formula; space group; system; measured; theory; cell volume per atom [A^3/atom]
WVSi4; I41/amd; -; -; MACE-MPA-0 (machine-learned potential); 13.2
TaN; P63/mmc; -; volume 9.89 Å³/atom (diffraction); DFT-r2SCAN; 10.7
L10 NiFe; P4/mmm; initial space group Cmmm; volume 11.49 Å³/atom (diffraction); DFT-PBE; 11.3
Cu3SbSe4; R3m; at 3 GPa; Cu3SbSe4 (I-42m) at ambient pressure: volume 22.59 Å³/atom (diffraction); PET-MAD-S 1.6 (machine-learned potential); 21.6
BaCaF4; P4/mmm; -; -; MACE-MPA-0 (machine-learned potential); 17.3
ordered Sn1.5GeSi0.5N4; C2/m; -1% [001] uniaxial strain; -; PET-OMat-S (machine-learned potential); 11.5
Au4Cd; R-3m; -; -; PET-MAD-S 1.6 (machine-learned potential); 18.2
CaAl2Si2; P-3m1; under biaxial strain of +2% in the (0001) plane; unstrained CaAl2Si2 (P-3m1): volume 21.11 Å³/atom (diffraction); DFT-PBEsol; 21.2
Zn3P2; Pn-3m; at 4 GPa; Zn3P2 (P42/nmc) at ambient pressure: volume 18.59 Å³/atom (diffraction); DFT-r2SCAN; 17.2
Ga6P3As2Sb; Cm; under biaxial strain of +2% in the (010) plane; -; MACE-MPA-0+D3(BJ) (machine-learned potential); 22.9
Sc2BiAlO6; P-6m2; -; -; DFT-PBEsol; 12.8
ScGa2AlO6; R3; -; -; DFT-r2SCAN; 9.8